Computed values

According to PBEsol, Sr3Al (#123) has a volume per atom of 40.3 Å^3/atom. According to PBEsol, CoNi4Ru3 (#35) has a formation energy of 0.10 eV per atom. At the OFR2 level, FeRh4Si2 (#166) shows a magnetic moment per atom of 0.58 μB per atom. At the r²SCAN level, ZrNi2Sb2 (I4/mmm) shows a formation energy of -0.24 eV per atom. According to PBEsol, TiNb5NiPt (#25) has a volume per atom of 16.2 Å^3/atom. At the rVV10 level, C6H12N2O4 (P-1) (at 4 GPa) (remark: doubtful: the cell isn't fully relaxed) shows a volume per atom of 7.2 Å^3/atom. Experimentally, C6H12N2O4 (P-1) at ambient pressure has a volume of 8.17 Å³/atom (120 K, diffraction). At the MACE-MPA-0 (machine-learned potential) level, Cr5Fe3 (#65) shows a lowest zone-center optical phonon frequency (negative if imaginary) of 136.8 1/cm. According to HSE12s, Ba2TaO4 (#139) (+1.6% [001] uniaxial strain, lateral dimensions fixed) has a theoretical energy gap of 0.00 eV. At the PBEsol level, CoMgGe (#129) (constrained to the CoGaGe lattice) shows an average nearest-neighbor distance of 2.386 Å and an average distance from the Mg site to its 10 nearest neighbors of 2.706 Å. According to HLE17, XeBr4 (#87) (pressure: 4 GPa) has a theoretical smallest valence-to-conduction band gap at the same k-point of 0.832 eV. According to r²SCAN, NaAu5Zn (#119) (constrained to the SrAu5Zn lattice) has an average nearest-neighbor distance of 2.825 Å and an average distance from the Na site to its 12 nearest neighbors of 3.250 Å. According to r²SCAN, CoNi7Si2 (#139) (remark: not the ground state) has a largest atomic spin magnetic moment of 2.123 μB. According to HSE06, MgMoN2 (#166) has a formation energy of -0.62 eV per atom. At the MACE-MPA-0 (machine-learned potential) level, RbCs5As2 (#156) shows an elastic stiffness c44 of 3.18 GPa, a ν (Hill average) of 0.373, a longitudinal sound velocity vl (polycrystalline) of 1.843 km s⁻¹, a speed of sound (shear waves, polycrystal) of 0.828 km s⁻¹ and an elastic Debye temperature θD of 76.17 K. At the LAK level, ScBiIn2O6 (#187) (constrained to the YBiIn2O6 lattice) shows a theoretical smallest valence-to-conduction band gap at the same k-point of 2.565 eV. According to BLYP, Hf2ZrTiSi4 (#6) (uniaxial [100] strain of -3%) has an electronic density of states near the Fermi level (within about 0.2 eV) of 0.256 states/eV per atom.